Computed values

P at the Σ13 (31$\bar{4}$0)[0001] STGB in hcp Ru, Ru-site substitution, d = 0.6 Å from the GB plane, GB area per solute 0.83 nm² by r²SCAN (remark: this method missed its lab check) → E$_{seg}$ vs. substitutional solute in bulk Ru (E$_{seg}$ < 0: segregation favored) -2.24 eV
a parallel bilayer of MoSe2 sliding from AbA BcB to AbA CaC stacking, at -1% biaxial strain, sites lettered from the bottom, anions in capitals by rev-vdW-DF2 (remark: not checked against measurements; sensitive to the choice of valence shells) → interlayer adhesion energy 22.58 meV/Å^2, barrier height along the sliding path 16.54 meV per unit cell, interlayer sliding barrier per unit area 1.796 meV/Å^2, τ$_{max}$ for interlayer sliding 484 MPa
one Cl atom replacing one O atom in a-InGaZnO$_{4}$ at a reduced density of 5.24 g/cm³, averaged over sites by HSE06 (relaxed in HSE06) (remark: a learned potential made the glass; not checked against measurements; some of its traps are shallow in r2SCAN, and may ionise in a larger cell) → (−1/+1) level's depth below the conduction band minimum -0.42 eV
the gas-phase reaction Al(CF3)Cl2 → Al(CF3)Cl + Cl by a collision-limit estimate on ωB97M-V//PBE0-D3(BJ) (remark: not checked against measurements) → upper bound on log10(k∞/s⁻¹) at 200 °C -37.4, upper bound on log10(k∞/s⁻¹) at 300 °C -27.9, upper bound on log10(k∞/s⁻¹) at 400 °C -21.3
gaseous IrCl3(NH2)⁻, triplet, anion of: amidotrichloroiridium by PBE0-D3(BJ)//ωB97X-D3(BJ) (remark: a ground state's spin is unsure) → singlet–triplet splitting ΔE$_{ST}$ (singlet minus triplet, no ZPE) 0.12 eV
elementary step MoI$_{4}$* + SiH$_{3}$* → MoI$_{3}$* + SiH$_{3}$I* on Si-terminated tetragonal MoSi$_{2}$(112) by harmonic transition-state theory on optB88-vdW//rev-vdW-DF2 (remark: the same calculation in rev-vdW-DF2 missed its lab check on barriers; a lower path, on which other bonds change too, may exist; no saddle, as the path falls straight to the products; further bonds break past the saddle) → 200 °C forward rate constant per site at unit coverages, log10(k/s⁻¹) 6.3, 300 °C forward rate constant per site at unit coverages, log10(k/s⁻¹) 7.1, 400 °C forward rate constant per site at unit coverages, log10(k/s⁻¹) 7.6, lg(k$_{rev}$/s⁻¹) at 300 °C, site-normalised, unit coverages 2.5
MoP [No. 187], interstitial H (H$_{\mathrm{i}}$), energetically preferred site, H with 3 neighboring Mo by r²SCAN → lowest of the three local vibrational mode energies of H (host atoms fixed) 76 meV, intermediate ħω of the three localized H modes in a rigid host lattice 170 meV, highest H vibrational frequency ħω in the rigid-lattice approximation 170 meV
3C-SiC [No. 216], B–P defect pair (BC–PSi), ground-state configuration in each charge state by HSE06 (remark: not checked against measurements) → lowest of the three principal elastic dipole components, charge +1, Fermi level pinned to the VBM (positive = lattice dilation) -2.8 eV, median eigenvalue of P$_{ij}$ for q = +1 and E$_{F}$ = E$_{v}$ (positive = lattice expansion) 5.7 eV, maximum eigenvalue of the elastic dipole tensor P$_{ij}$ for q = +1 and E$_{F}$ = E$_{VBM}$ (positive = expansive) 6.6 eV
m-HfO$_{2}$, Si at the Hf position (SiHf) by DD-RSH-CAM (remark: a further charge may be stable) → lowest stable charge state -2 e
reactant complex of the gas-phase abstraction Rh(Me-amd)(CO)2 + H → Rh(CH3NC(CH2)NCH3)(CO)2 + H2, doublet; Me-amd: N,N'-dimethylacetamidinate by ωB97X-D3(BJ) → r(C–H) of the scissile bond 1.10 angstrom, C-H Mayer bond order (bond broken by the reaction) 0.94, hydrogen–hydrogen distance for the bond formed by the reaction 3.94 angstrom, Mayer bond index for the H-H bond formed by the reaction 0.00
the reaction Ti(CH3CH(CH3)O)* → Ti* + CH3CH(CH3)O* on Al-terminated γ-TiAl(110) by optB88-vdW//rev-vdW-DF2 (remark: this method puts whole depositions too far uphill) → Δ$_{r}$E for separately adsorbed species 0.63 eV
reaction Al(C2H5)(Cp)* → Al(Cp)* + C2H5* on Al/Co-terminated CoAl(110) by RPBE//rev-vdW-DF2 (remark: this method puts whole depositions too far uphill) → Δ$_{r}$E for separately adsorbed species -0.08 eV
V_O with 2 added H near the a-Al$_{2}$O$_{3}$/a-InGa$_{3}$Zn$_{2}$O$_{8}$ interface, distance from interface 2 into the amorphous Al$_{2}$O$_{3}$: 0.4 Å by HISS (remark: one site in one model; not checked against measurements) → passivation energy gain relative to 2 free H atoms (positive = bound), for charge +1 both with and without the added atoms 3.47 eV
non-crystalline In–Ga–Zn oxide with [In]:[Ga]:[Zn] = 2:1:2, Ga atom (bonded to 5 O; to 4 O without the defect; 2.46 Å from the defect) at interstitial H (charge +1; as a hydroxyl; nearest metals Ga at 2.3 Å, Zn at 2.4 Å, Ga at 2.5 Å, Ga at 2.9 Å and In at 3.3 Å) by HSE06 on r²SCAN geometries (remark: such values missed their lab check; a learned potential made the glass; includes a lasting rearrangement of the glass) → C_Q (e²qQ/h) of ⁷¹Ga 8.5 MHz
perovskite compound SrHfO$_{3}$, (111)-oriented film under +2% biaxial strain, space group P21/c, pseudocubic axes with a ≤ b ≤ c, single domain, 0 K, constant strain by r²SCAN+rVV10 with PBEsol's Born charges and ε∞ (remark: not checked against measurements) → lowest principal value of the static dielectric constant κ 26.7, intermediate principal component of the diagonalized static dielectric tensor 33.4, maximum static dielectric eigenvalue ε$_{max}$ 33.5
amorphous In-Ga-Zn oxide (In:Ga:Zn = 5:1:3), H atom (neighbours Zn at 1.65 Å (which has 3 O), In at 1.84 Å (4 O); nearest O at 2.59 and 2.67 Å) at interstitial H (charge -1; as H on metal; nearest metals Zn at 1.7 Å, In at 1.8 Å, Zn at 2.6 Å, Zn at 3.1 Å and Ga at 3.2 Å) by LAK on r²SCAN geometries (remark: such values missed their lab check, which had only other elements; a learned potential made the glass; usually not the lowest form at this charge) → ²H quadrupole coupling constant C_Q 0.066 MHz, asymmetry parameter η of the electric field gradient tensor 0.48
Pt$_{7}$Cu [No. 225], structure optimized with r2SCAN by r²SCAN → G/A (ballistic) across (001) 1.49 ×10¹⁵ S/m², G/A (ballistic) across (110) 1.48 ×10¹⁵ S/m², G/A (ballistic) across (111) 1.40 ×10¹⁵ S/m²
m-HfO$_{2}$(010) with TiN(001) top and bottom electrodes, Ti atom (bonded to 5 N at 2.05 to 2.13 Å and 1 O at 2.12 Å; bonded to the added O; 2.2 Å into the electrode from the electrode's outer plane) at O on N's site (in the electrode's outer plane) in a stack by LAK ΔSCF on r²SCAN geometries (remark: atoms' shifts narrowly missed their lab check; one small model of the interface; the stack has a lower, rebuilt form) → E$_{B}$(Ti 2p3/2) relative to E$_{F}$, calibrated to one measured peak 454.84 eV, E$_{B}$(Ti 2p) − mean E$_{B}$(Ti 2p, defect-free electrode interior) -0.12 eV
clean Si(001)-(2×1) surface, reaction BH3(g) → BH2* + H* (dissociative adsorption; BH2 goes to the Sb atom and H to the Si atom) at the two atoms of one dimer (bare Si and bare Sb), cell cross-section 2.36 nm² parallel to the surface by RPBE//r²SCAN+rVV10 (remark: not checked against measurements; other bonds change too) → E$_{rxn}$ (product vs. separated reactants) -1.00 eV
adatom of silicon on C49 TiSi$_{2}$(001) with both Si and Ti in the outermost layer, ideal, unreconstructed surface by PBEsol + transition-state theory with r²SCAN vibrations (remark: the same calculation in r2SCAN missed its lab check on pure metals' adatoms; this ideal face wouldn't be stable in equilibrium) → log₁₀(D$_{⊥}$ / cm² s⁻¹) of the defect at 300 °C, perpendicular to [100] -14.8
diamond cubic Si [Fd-3m], vacancy of Si next to a vacancy of Si, net spin 0 μB at charge 0 and 1 μB at charge -1 by r²SCAN (remark: may be a broken-symmetry spin state; the spin is unsure; from an extrapolated curve; such barriers missed their lab check, and real ones can be far lower) → classical electron trapping barrier from configuration-coordinate potential energy curves, defect charge 0 before capture 0.05 eV
Be,O-codoped wurtzite Al$_{0.75}$Sc$_{0.25}$N with 2.08% of the cation sites occupied by Be and 2.08% of the anion sites by O, no applied stress, one SQS realization with cell contents Al$_{35}$Sc$_{12}$BeN$_{47}$O by r²SCAN+rVV10 → longitudinal wave velocity along the c axis at constant electric displacement 9.34 km/s
interstitial N in a stack of monoclinic HfO2(010) between Mo(110) electrodes, 1.4 Å from the electrode's outer plane at interface 1, 9.4×10¹³ per cm² by HSE06 (remark: one site in one model; not checked against measurements) → E$_{f}$ at the electrode's E$_{F}$ (N$_{2}$ molecule reference) -2.65 eV
an interstitial N2 molecule in amorphous In-Ga-Zn oxide (In:Ga:Zn = 4:1:1), charge 0, as an N2 molecule, with N bonded to no metal, and N bonded to no metal by r²SCAN (remark: a learned potential made the glass) → bond distance R_N–N 1.095 angstrom, highest harmonic frequency from a partial Hessian of the defect atoms only 2372 cm-1, ⟨q$_{Bader}$⟩ of those N atoms -0.05 e
Ta(NH) adsorbed on the N-terminated (10$\bar{1}$1) surface of ε-TaN by rev-vdW-DF2 (remark: this method missed its lab check) → formation energy referenced to solid Ta and gas-phase NH$_{3}$ and H$_{2}$ -0.56 eV
YAG (Y$_{3}$Al$_{5}$O$_{12}$) [No. 230], Si at the Al position (SiAl), substitutional on Wyckoff letter d (multiplicity 24), surrounded by 4 oxygen atoms averaging 1.77 Å away by DD-RSH-CAM (remark: a further charge may be stable; this method missed its lab check) → maximum stable charge state, q$_{max}$ 1 e, lowest stable charge state 0.00 e
ZrGa$_{2}$ [No. 65], b > c > a by r²SCAN → a 3.985 angstrom, unit-cell edge length b 12.917 angstrom, c 4.128 angstrom [lab value: a = 3.994, b = 12.894, c = 4.123 Å (diffraction, on the paper's own axes)]
gas-phase dissociative electron attachment e⁻ + MoCpH(CO)2 → MoCp(CO)2⁻ + H by B2GP-PLYP-D3(BJ)//ωB97X-D3(BJ) (remark: not checked against measurements; a ground state's spin is unsure) → thermochemical reaction threshold ΔE(0 K) 0.80 eV
wz-GaN:Li,Si with 4.17% Li and 8.33% Si as percentages of all cation sites, zero pressure, one Ga$_{42}$Si$_{4}$Li$_{2}$N$_{48}$ SQS, single-domain state by PBEsol (remark: the same calculation in r2SCAN+rVV10 missed its lab check) → d33 2.8 pm/V, d31 -1.5 pm/V, d15 -3.2 pm/V, d33,f piezo coefficient of a clamped thin film (c-axis direction) 2.07 pm/V
amorphous Si$_{3}$N$_{4}$ with surface densities of 4.3 NH$_{2}$ and 4.3 NH per nm², reaction [C2H3O2]* + MoF6 → F* + [C2H3O2]MoF5 at a full inhibitor layer of acetic acid (bound by AcOH + NH2* → C2H3O2* + NH3; 4.3 per nm²), 1.16 nm² supercell, gas pressure 10 Pa by transition-state theory on HSE06-D3(BJ)//r²SCAN+rVV10 (remark: not checked against measurements; from a constrained structure, not a true saddle; its edge-sharing tetrahedra may be unusually reactive; its electronic state is in doubt; one patch of a glass that a learned potential made; the slab has a lower form; with estimated vibrations) → log10 of the forward rate constant from the adsorbed state (s⁻¹) at 400 °C 3.1
CuAu-type InGaAs$_{2}$, Ga monovacancy (VGa), μ$_{tot}$(q = -1) = 0 μB, μ$_{tot}$(q = -2) = 1 μB by r²SCAN (remark: the spin is unsure; may be a broken-symmetry spin state; depends on the cell's size; such values missed their lab check) → accepting-mode phonon energy ħΩ for charge state -1, along the -1/-2 configuration coordinate 8 meV, Franck–Condon shift d$_{FC}$ in charge state -2, from the geometry of charge state -1 0.05 eV, S$_{HR}$ in charge state -2, from the geometry of charge state -1 4.5, accepting-mode phonon energy ħΩ for charge state -2, along the -1/-2 configuration coordinate 8 meV
amorphous SiO2 with 4.1 OH per nm², inhibitor layer of methanesulfonic acid (bound by MeSO3H + OH* → CH3SO3* + H2O), 1.45 nm² cell by r²SCAN+rVV10 (remark: this method missed its lab check on layers' densities and losses; one patch of a glass that a learned potential made; the slab has a lower form) → saturation coverage, until sites run out or further molecules gain over 0.7 eV less than the first 3.4 molecules per nm²